Simulation summary

K2NiF4-type distrontium ruthenate
functional: HSE06+D3
lattice constant a: 3.842 Å
lattice constant c: 12.577 Å
experiment: a = 3.872, c = 12.746 Å (295 K, synchrotron powder XRD)